Computed values

crystal & space group & system & theory & volume [A^3/atom] & experiment \\
\hline
Ni2Cu3 & I4/mmm & uniaxially strained by +2% along [110] & PET-OMAD-S (machine-learned potential) & 10.9 & - \\
L12 LaPb3 & Pm-3m & +2% biaxial strain in the (001) plane & DFT-PBEsol & 29.4 & unstrained LaPb3 (Pm-3m): volume 29.52 Å³/atom (diffraction) \\